| formula | space group | case | theory | theoretical Eg (direct) [eV] | measured |
|---|---|---|---|---|---|
| MgZn2O3 | P3m1 | - | vdW-DF-cx | 1.391 | MgZn2O3 (alloy, P63mc): band gap = 3.99 eV (film, optical transmission) |
| hexagonal hafnium orthosilicate | P63mc | - | r2SCANh | 6.155 | - |
| tetragonal K2BrI | P4/mmm | strained +4.5% in shear between [100] and [001] | GW (G₀W₀@PBE) | 5.304 | - |
| tetragonal zirconium dioxide | P42/nmc | using the SnO2 cell parameters | PBE | 4.228 | ZrO2 (tetragonal, P42/nmc): smallest direct gap = 5.87 eV (film, nanostructure, 5 nm layers in Al2O3 nanolaminate, Al2O3 absorption subtracted, optical transmission and reflection) |